Calculated properties

Calculations on yttrium gallium tin arsenide (Y$_2$GaSn$_2$As) [Amm2, orthorhombic] with DFT (PBE) yield a volume of 24.2 Å³ per atom.
Calculations on the (010) facet of CoGeNiSi [Pmn2$_1$, orthorhombic] (d$_{slab}$ = 5.3 Å) with DFT (r2SCAN) yield a work function Φ of 4.82 eV.
With SevenNet-0 (machine-learned potential), we obtain for the (11$\bar{2}$0) facet of Ba-Ag-Au-Bi compound Ba$_2$AgAuBi$_2$ [P$\bar{6}$m2, hexagonal] (d$_{slab}$ = 10.0 Å) an E$_{surf}$ of 0.39 J/m².
Experimentally, bulk GeMn (P213) has a band gap of 0 eV (a metal, no gap). With DFT (PBEsol), we obtain for the (001) facet of B20-type GeMn (d$_{slab}$ = 4.7 Å) a calculated energy band gap of 0.00 eV.
Calculations on Ge$_2$HfSi$_2$Ti [F222, orthorhombic] with DFT (PBEsol) yield a volume of 15.6 Å³ per atom.
Calculations on C$_4$SiSn$_3$ [P$\bar{4}$3m, cubic] with DFT (PBE) yield a hole effective mass (harmonic mean over directions) of 0.504 m_0, a Hill-averaged shear modulus G$_H$ of 100.4 GPa, an E$_{VRH}$ of 244.3 GPa, a highest Γ-point phonon frequency of the simulation cell of 673.3 cm^-1, a ΔE$_{mix}$ vs. F$\bar{4}$3m SiC and F$\bar{4}$3m SnC of 65.90 meV/atom and a Poisson's ratio (Voigt–Reuss–Hill average) of 0.217.
With DFT (r2SCAN), we obtain for a (11$\bar{2}$0)-oriented film of calcium nitride (Ca$_2$N) (thickness ≈ 9 Å) a calculated energy band gap of 0.00 eV.
Calculations on a P$_\text{Si}$ center (next to 2 C) in CSi$_3$ [P$\bar{4}$m2, tetragonal] (4.17% P doping) with GFN1-xTB (tight binding) yield a DOS near E$_F$ (about ±0.4 eV) of 0.163 states/eV per atom.